{"compound": "Cl6 Fr2 In1 K1", "space_group": "Fm-3m", "method": "PET-MAD-S 1.6 (machine-learned potential)", "G_Hill [GPa]": 9.59, "VRH Young's modulus [GPa]": 25.07, "c11 [GPa]": 47.56, "c12 [GPa]": 8.77, "c44 [GPa]": 5.73, "Voigt-Reuss-Hill Poisson ratio ν_VRH": 0.307}
{"compound": "Ba2 Ir1 O4", "space_group": "I4/mmm", "method": "SevenNet-l3i5 (machine-learned potential)", "G_Hill [GPa]": 46.14, "VRH Young's modulus [GPa]": 121.3, "c11 [GPa]": 187.2, "c12 [GPa]": 71.70, "c13 [GPa]": 72.67, "c33 [GPa]": 175.4}
{"compound": "Mg2ZnBN3", "space_group": "P63/mmc", "method": "AM05", "G_Hill [GPa]": 37.21, "VRH Young's modulus [GPa]": 101.0, "c11 [GPa]": 181.9, "c12 [GPa]": 98.57, "c13 [GPa]": 62.42}
{"compound": "SRO", "space_group": "P21/m", "expt.": "SrRuO3 (Pnma): shear modulus 60.1 GPa (sound velocities), Young's modulus 161 GPa (sound velocities), Poisson's ratio 0.343 (polycrystal, 97% dense, ultrasonic pulse-echo), longitudinal speed of sound 6.312 km/s (polycrystal, 295 K, experimental column of Table IV), transverse speed of sound 3.08 km/s (at 97% of the theoretical density, at room temperature, by ultrasonic pulse-echo, on a sintered polycrystal), Debye temperature 448 K (polycrystal, from elastic constants, speeds of sound)", "method": "MACE-MPA-0 (machine-learned potential)", "G_Hill [GPa]": 48.70, "VRH Young's modulus [GPa]": 128.5, "Voigt-Reuss-Hill Poisson ratio ν_VRH": 0.319, "polycrystalline longitudinal elastic wave velocity vl [km s⁻¹]": 5.626, "polycrystalline shear wave velocity [km s⁻¹]": 2.898, "elastic-constant Debye temperature TD [K]": 405.2}
{"compound": "Ba2Fe2OSe2Cl2", "space_group": "I4/mmm", "method": "CHGNet 0.3.0 (machine-learned potential)", "G_Hill [GPa]": 15.95, "VRH Young's modulus [GPa]": 43.86, "c11 [GPa]": 83.08, "c12 [GPa]": 66.76, "c13 [GPa]": 41.67, "c33 [GPa]": 69.69}
{"compound": "Au3 Hf5", "space_group": "P4/mmm", "method": "MACE-MPA-0 (machine-learned potential)", "G_Hill [GPa]": 51.32, "VRH Young's modulus [GPa]": 137.4, "c11 [GPa]": 210.5, "c12 [GPa]": 90.53, "c13 [GPa]": 128.6, "c33 [GPa]": 159.3}
{"compound": "La1 Se2 Tl1", "space_group": "R-3m", "method": "PET-OMat-S (machine-learned potential)", "G_Hill [GPa]": 18.46, "VRH Young's modulus [GPa]": 46.91, "c11 [GPa]": 62.00, "c12 [GPa]": 19.90, "c13 [GPa]": 23.71, "c33 [GPa]": 49.04}
{"compound": "Zn2P2O7", "space_group": "P21/c", "method": "DFT (PBEsol)", "G_Hill [GPa]": 48.03, "VRH Young's modulus [GPa]": 126.8, "highest phonon frequency at q = 0 for the cell used in the calculation [cm-1]": 1201, "Voigt-Reuss-Hill Poisson ratio ν_VRH": 0.320, "polycrystalline longitudinal elastic wave velocity vl [km s⁻¹]": 6.583, "polycrystalline shear wave velocity [km s⁻¹]": 3.386}
{"compound": "F8 In1 Na5", "space_group": "C2/m", "method": "PET-MAD-S 1.6 (machine-learned potential)", "G_Hill [GPa]": 9.95, "VRH Young's modulus [GPa]": 27.61, "Voigt-Reuss-Hill Poisson ratio ν_VRH": 0.388, "polycrystalline longitudinal elastic wave velocity vl [km s⁻¹]": 4.192, "polycrystalline shear wave velocity [km s⁻¹]": 1.796, "elastic-constant Debye temperature TD [K]": 246.8}
{"compound": "Pb7 S2 Se1 Te4", "space_group": "R3m", "method": "SevenNet-l3i5 (machine-learned potential)", "G_Hill [GPa]": 21.13, "VRH Young's modulus [GPa]": 54.28, "c11 [GPa]": 68.00, "c12 [GPa]": 25.10, "c13 [GPa]": 33.05, "c33 [GPa]": 59.69}
{"compound": "Ge2 Si4 Ti3", "space_group": "C2", "method": "PET-OMAD-S (machine-learned potential)", "G_Hill [GPa]": 88.43, "VRH Young's modulus [GPa]": 216.7, "Voigt-Reuss-Hill Poisson ratio ν_VRH": 0.225, "polycrystalline longitudinal elastic wave velocity vl [km s⁻¹]": 6.950, "polycrystalline shear wave velocity [km s⁻¹]": 4.139, "elastic-constant Debye temperature TD [K]": 561.5}
{"compound": "Hg3 Mg1 S1 Se3", "space_group": "P3m1", "method": "DFT (LDA)", "G_Hill [GPa]": 12.74, "VRH Young's modulus [GPa]": 35.94, "c11 [GPa]": 94.36, "c12 [GPa]": 64.97, "c13 [GPa]": 50.61, "c33 [GPa]": 85.16}